Crystal, Space group, System, Method, Remark, Calculated bandgap [eV], experimental value
orthorhombic InS, Pnnm, -, GW (G0W0 from PBE), -, 1.57, "band gap = 1.9 eV (single crystal, 300 K, optical measurements)"
Zn3MgO4, Pmm2, external pressure of 5 GPa, HSE06@PBE, -, 3.10, "Zn3MgO4 (alloy, P63mc): band gap = 3.83 eV (film, optical absorption)"
SnGeSi4, P3m1, +1.5% axial strain along [1-100] at fixed cross-section, revPBE, doubtful: the gap is so narrow that the bands may be crossed or inverted, 0.14, -
cubic antiperovskite PbCa3O, -, -, HSE06, -, 0.44, -
V2CuO6, P-1, -, PBE, -, 1.69, -
AlGa3O6, R3, -, r²SCAN, -, 4.08, "Al0.5Ga1.5O3 (alloy, monoclinic beta, C2/m): band gap = 5.15 eV (film, XPS energy loss onset)"
Pd2AuLi, Fm-3m, -, RPBE, -, 0.00, -
CdMgSe2, P3m1, -, HSE06@PBE, -, 2.11, -
LuCs3Cl3Br3, R3m, external pressure of 1.5 GPa, PBE0@PBE, -, 6.53, -
NbTa2SbO10, Pm, +2% [100] uniaxial strain, PBE, -, 0.99, -
antiperovskite AlGd3C, -, -, r²SCAN, -, 0.00, -
Hf3Si3N8, Imm2, external pressure of 16 GPa, GLLB-SC, -, 3.46, -
ZnMgO2, P3m1, under biaxial strain of +3% in the (11-20) plane, HSE06@PBE, -, 3.32, "Mg0.5Zn0.5O (alloy): band gap = 4.5 eV (film, metastable solid solution)"
AlBN2, P3m1, -, LDA, -, 4.09, -
pyrochlore AgTaO3, Fd-3m, -2.4% biaxial strain in the (110) plane, HSE06, -, 2.46, -
TaNbO5, Pm, -, LDA, -, 1.72, -